{"compound": "bismuth tantalum selenide BiTaSe₄", "space_group": "I4₁/a", "method": "DFT-LDA", "CBM effective mass [mₑ]": 0.61}
{"compound": "Ge4 S1 Se2 Te1", "space_group": "Pm", "method": "GLLB-SC", "hole effective mass (harmonic mean over directions) [mₑ]": 0.622}
{"compound": "Pb5 S1 Se4", "space_group": "I4/mmm", "method": "GFN1-xTB (tight binding)", "remark": "without LO-TO splitting", "ω_max(Γ) [cm⁻¹]": 248}
{"compound": "TiWCo6", "space_group": "P-6m2", "method": "PET-OMat-S (machine-learned potential)", "volume [A^3/atom]": 11.5}
{"compound": "Mg2 N4 Si1 Sn1", "space_group": "I4̄", "system": "ε_biax = +1.5% in the (100) plane", "method": "GGA-PBEsol", "c [Å]": 8.930, "calculated density [g/cm³]": 4.219, "average distance from each atom to its closest neighbor [Å]": 1.892, "shortest Sn–neighbor distance in the first coordination shell [Å]": 2.069, "distance from tin to the furthest atom in its first coordination sphere [Å]": 2.074, "strain component in the direction normal to (100) [%]": -1.603}
{"compound": "cubic BaTiO3", "space_group": "Pm-3m", "system": "at 4 GPa, started as Pm-3m", "method": "DFT-LDA", "B0 [GPa]": 216, "lab value": "BaTiO3 (cubic perovskite, Pm-3m) at ambient pressure: bulk modulus 200 GPa"}
{"compound": "C2 Si1 Zr1", "space_group": "P6₃mc", "method": "SevenNet-0 (machine-learned potential)", "modulus of rigidity (Hill average) [GPa]": 61.59, "aggregate Young's modulus Y (VRH) [GPa]": 166.1, "elastic stiffness c11 [GPa]": 287.8, "elastic stiffness c12 [GPa]": 141.6, "elastic stiffness c13 [GPa]": 119.0, "elastic stiffness c33 [GPa]": 313.1}
{"compound": "Al3 As4 Ga5 Sb4", "space_group": "Cm", "system": "uniaxial [100] strain of +2%, laterally clamped", "method": "SevenNet-l3i5 (machine-learned potential)", "ΔE vs. the undeformed cell [meV/atom]": 2.824, "uniaxial stress σ (positive in tension) [GPa]": 1.663}
{"compound": "ReSeTe", "system": "sheet", "method": "GGA-PBE", "DOS near EF (about ±0.2 eV) [states/eV per atom]": 0.811}
{"compound": "TiMo", "space_group": "Cmmm", "method": "GGA-PBEsol", "remark": "without LO-TO splitting", "ω_max(Γ) [cm⁻¹]": 237}
{"compound": "As2 O5", "space_group": "Fdd2", "system": "+2.4% biaxial (100) strain at constant perpendicular cell length", "method": "GGA-PBEsol", "remark": "doubtful", "hole effective mass (harmonic mean over directions) [mₑ]": 8.820}
{"compound": "InScZnO4", "space_group": "R3m", "method": "DFT-LDA", "volume [A^3/atom]": 12.2}
{"compound": "Mg2SnSiO6", "space_group": "Cm", "method": "r²SCAN", "calculated density [g/cm³]": 4.178, "average distance from each atom to its closest neighbor [Å]": 1.831, "lattice parameter b [Å]": 3.040, "c [Å]": 5.793, "angle between the a and c axes of the conventional cell [°]": 99.79, "average Sn-site bond length (4 nearest neighbors) [Å]": 1.936}
{"compound": "cadmium zinc vanadium oxide CdZnVO₄", "space_group": "P4₃22", "method": "PBE+U", "ΔHf [eV atom⁻¹]": -1.93}
{"compound": "scandium gallium aluminum nitride ScGaAlN₃", "space_group": "P3m1", "method": "HSE", "calculated Eg [eV]": 3.76}
{"compound": "MgCd4ZnS6", "space_group": "P3m1", "method": "GGA-PBEsol", "remark": "without LO-TO splitting", "ω_max(Γ) [cm⁻¹]": 374}
{"compound": "Ge9 Si1", "space_group": "I4̄m2", "method": "GGA-PBE", "frequency of the lowest Γ-point optical mode (negative values denote imaginary frequencies) [cm⁻¹]": 60.33}
{"compound": "H2S", "space_group": "P42nm", "method": "rev-vdW-DF2", "volume [A^3/atom]": 14.2, "lab value": "H2S (P42): volume 15.50 Å³/atom (diffraction)"}
{"compound": "La-Pt compound LaPt₅", "space_group": "P6/mmm", "method": "AM05", "volume [A^3/atom]": 18.2, "lab value": "volume 18.42 Å³/atom (diffraction)"}
{"compound": "Ge1 Mo1 Si3 W1", "space_group": "Amm2", "system": "ε_[001] = -0.75%, uniaxial", "method": "GGA-PBE", "a-axis length [Å]": 4.609, "lattice parameter b [Å]": 4.606, "c [Å]": 7.909, "calculated density [g/cm³]": 8.638, "average distance from each atom to its closest neighbor [Å]": 2.612, "shortest W–neighbor distance in the first coordination shell [Å]": 2.622}
{"compound": "titanium vanadium oxide TiVO₄", "space_group": "I4₁md", "method": "GGA-PBE", "calculated density [g/cm³]": 4.341, "average distance from each atom to its closest neighbor [Å]": 1.846}
{"compound": "Br1 Cr1 S1", "space_group": "Pmmn", "system": "under 2 GPa", "method": "HSEsol", "calculated Eg [eV]": 1.60, "lab value": "Br1 Cr1 S1 (Pmmn) at ambient pressure: optical gap 1.37 eV (20 K, exciton resonance from polarised reflectance)"}
{"compound": "indium gallium nitride InGaN₂", "space_group": "P3m1", "system": "under 6 GPa", "method": "GFN1-xTB (tight binding)", "volume [A^3/atom]": 14.1}
{"compound": "cerium zirconium sulfide Ce₂ZrS₆", "space_group": "P3̄m1", "method": "HSE", "remark": "doubtful: the step to a band edge, which was taken from another method's bands, may not hold here", "calculated direct gap Eg,dir [eV]": 1.058}
{"compound": "C6 Ge1 Pb3", "space_group": "Cm", "method": "rSCAN", "calculated Eg [eV]": 0.00}
{"compound": "CoB", "space_group": "Cmcm", "system": "-1.2% uniaxial strain along [100]", "method": "GGA-PBEsol", "remark": "doubtful: it includes the strain energy of another functional's geometry", "ΔE vs. the undeformed cell [meV/atom]": -1.634}
{"compound": "cubic BaMoO₃", "method": "rev-vdW-DF2", "volume [A^3/atom]": 13.3}
{"compound": "HgCdS2", "space_group": "P3m1", "method": "GGA-PBEsol", "ΔHf [eV atom⁻¹]": -0.39}
{"compound": "Pb2 Se1 Te1", "system": "ultrathin sheet", "method": "MS2", "remark": "doubtful", "CBM effective mass [mₑ]": 0.15}
{"compound": "simple cubic Sb", "method": "GGA-PBE", "volume [A^3/atom]": 29.8, "lab value": "volume 31.55 Å³/atom (diffraction)"}
{"compound": "Cu2InGaO4", "space_group": "P-3m1", "method": "SevenNet-l3i5 (machine-learned potential)", "elastic stiffness c44 [GPa]": 26.78, "ν_VRH": 0.360, "longitudinal sound velocity vl (polycrystalline) [km/s]": 5.689, "transverse wave speed cT in a polycrystalline solid [km/s]": 2.661, "Debye temperature ΘD from the average sound velocity [K]": 382.0}
{"compound": "Ag-Cu-Sn compound Ag₂CuSn", "space_group": "P2₁/m", "system": "ε_biax = -2.4% in the (001) plane", "method": "GGA-PBE", "distance from tin to the furthest atom in its first coordination sphere [Å]": 3.485, "strain component in the direction normal to (001) [%]": 4.278}